Crystal, Space group, System, Method, Remark, Result, measured
C3Sc2W2 (001), "C2/m, monoclinic", 10.3 Å thick film, r²SCAN+SOC, -, DOS near EF (about ±0.2 eV) 0.536 states/eV per atom, -
DyNi2Ge2, I4/mmm, "(100) surface, 8.1 Å film", PBEsol, -, net magnetization 0.94 μB per atom, -
CSi5, "P-3m1, trigonal", "Ge_C, substitution level 1/6", HSEsol, -, DOS near EF (about ±0.4 eV) 0.024 states/eV per atom, -
Sb2Se3, P21/m, "(010) surface, 6.0 Å film", r²SCAN+SOC, doubtful: it includes the strain energy of another functional's geometry, surface energy 0.31 J/m^2, -
BaSiO3, R-3m, -, HSE06, -, calculated largest energy gap near the Fermi level 5.416 eV; calculated highest occupied to lowest unoccupied eigenvalue gap 5.416 eV, -
pyrite-type tin dioxide, -, "Pd_Sn, substitution level 1/8", HSE12s, -, calculated largest energy gap near the Fermi level 3.818 eV; calculated highest occupied to lowest unoccupied eigenvalue gap 3.818 eV, undoped SnO2 (P42/mnm): band gap 3.59 eV
H5K3Zn, "I4/mcm, tetragonal", -, r²SCAN+D3(BJ), -, harmonic mean of the directional hole effective masses 1.745 m_0, -
AsBeLi, "P63mc, hexagonal", -, r²SCAN+D4, doubtful: it includes the strain energy of another functional's geometry, formation energy from the elements -0.57 eV per atom, -
IrRhW (010), "P21/m, monoclinic", 10.8 Å thick film, r²SCAN+SOC, -, E_vac − EF 5.10 eV, -
AuBr7Cs2 (100), "I4/mmm, tetragonal", 15.9 Å thick film, sX-LDA, -, calculated energy gap 1.68 eV, -
Cr3Si-type AlMo3, -, "Co_Mo, Co doping level: 8.33%", PBEsol, -, DOS near EF (about ±0.4 eV) 0.598 states/eV per atom, -
GeY, "Pnma, orthorhombic", "In_Ge, substitution level 1/16", HSE06, doubtful: it includes the strain energy of another functional's geometry, substitution energy 0.92 eV, -